| formula | space group | theory | remark | volume [Å³ per atom] | observed |
|---|---|---|---|---|---|
| KBiSn2O6 | R3, No. 146 | MACE-MPA-0 (machine-learned potential) | - | 14.0 | - |
| TaSbO5 | Pmc2_1, No. 26 | PET-OMat-S (machine-learned potential) | doubtful | 14.1 | - |
| TaRh2 | Immm, No. 71 | r2SCAN | - | 15.1 | - |
| V2GaSi | P6_3/mmc, No. 194 | r2SCAN | - | 15.0 | - |
| AlNbF8 | Amm2, No. 38 | SevenNet-0 (machine-learned potential) | - | 15.6 | - |
| SrP | C2/m, No. 12 | PBEsol | - | 30.0 | SrP (P-62m): volume 28.14 Å³/atom (diffraction) |
| silicon tetrabromide | C2/c, No. 15 | LDA | - | 27.3 | SiBr4 (P21/c): volume 33.91 Å³/atom (147 K, diffraction) |
| RhCo2Ir2Al5 | P4/mmm | optB88-vdW | - | 12.9 | - |